Computed values

Measurements on Ba0.5La0.5CoO3 (P4/mmm) find a saturation moment per atom of 0.4 μB (5 K, SQUID magnetometry). According to r²SCAN, BaCo2LaO6 [P4/mmm, tetragonal] (collinear AFM, moments changing sign from one (001) plane to the next) (remark: doubtful) has a magnetization M of 0.00 μB per atom.

According to LDA, a nanosheet of S4VZr has a magnetization M of 0.11 μB per atom.

According to RPBE, AgMn [Pm-3m, cubic] (same cell size and shape as CdAg) has a magnetization M of 2.17 μB per atom.

According to r²SCAN, BaF6FeSr [Aea2, orthorhombic] has a magnetization M of 0.44 μB per atom.

According to LDA, MgCd2CoO4 [P3m1] (remark: not the ground state) has a magnetization M of 0.38 μB per atom.

According to PBEsol, Hf4N3V [P63/mmc, hexagonal] (same cell size and shape as Hf4AlN3) has a magnetization M of 0.19 μB per atom.

At the LDA level, CrN3Ti2 [P-3m1, trigonal] shows a magnetization M of 0.30 μB per atom.

At the PBE level, Mn2FePtZn4 [Pmmm] (+2% uniaxial strain along [100], other dimensions held) shows a magnetization M of 1.12 μB per atom.

According to rVV10, Cu2CdSiO4 [P-3m1] has a magnetization M of 0.05 μB per atom.

According to PBE, FeMn5Sn2 [Amm2, orthorhombic] (under biaxial strain of -1.2% in the (010) plane) has a magnetization M of 1.28 μB per atom.

At the r²SCAN level, FeMnNi2 [Pmmm, orthorhombic] (under biaxial strain of +2% in the (001) plane) shows a magnetization M of 0.00 μB per atom.

At the PBEsol level, FeGaO6Sb2 [R3, rhombohedral] (under biaxial strain of -3% in the (0001) plane, other dimensions fixed) shows a magnetization M of 0.50 μB per atom.

Experiment gives unstrained CrTe (P63/mmc) a saturation moment per atom of 1.25 μB (0 K). According to HSE06, NiAs-type CrTe [P63/mmc, hexagonal] (+1% strain applied along the [11-20] axis) has a magnetization M of 2.00 μB per atom.

At the r²SCAN level, Mn2PdZn [P4/mmm, tetragonal] (remark: not the ground state) shows a magnetization M of 2.07 μB per atom.

According to r²SCAN, Li2MnSiO4 [Fmm2] has a magnetization M of 0.00 μB per atom.

According to RPBE, Ir3Mn [P63/mmc, hexagonal] (remark: not the ground state) has a magnetization M of 0.45 μB per atom.

At the PBE level, Fe2NiPt [P2/m, monoclinic] shows a magnetization M of 1.60 μB per atom.

Measurements on unstrained AgCrSe2 (hexagonal delafossite-type, polar R3m) find a saturation moment per atom of 0.7 μB (single crystal, in a saturating field, pulsed-field magnetization). According to PBE, AgCrSe2 [R3m] (+0.5% biaxial strain in the (0001) plane) has a magnetization M of 0.75 μB per atom.

At the PBE level, FeAl [Pm-3m] (-1% biaxial strain in the (001) plane) shows a magnetization M of 0.36 μB per atom.

At the rev-vdW-DF2 level, VSeTe [P-3m1] (on the lattice of MoSeTe) shows a magnetization M of 0.29 μB per atom.

In experiments on MnPt3 (Pm-3m), the saturation moment per atom is 1.03 μB (Cu3Au type, 77 K). At the revPBE level, L12 MnPt3 [Pm-3m] shows a magnetization M of 1.08 μB per atom.

According to LDA, AgCrF3 [I4/mcm, tetragonal] (collinear AFM, moments changing sign from one (101) plane to the next) has a magnetization M of 0.04 μB per atom.

At the LDA+U level, CoF4Mn [Cmmm, orthorhombic] shows a magnetization M of 0.33 μB per atom.

According to PBE, HfNbCrN3 [P3m1] (+1% uniaxial strain along [0001]) has a magnetization M of 0.39 μB per atom.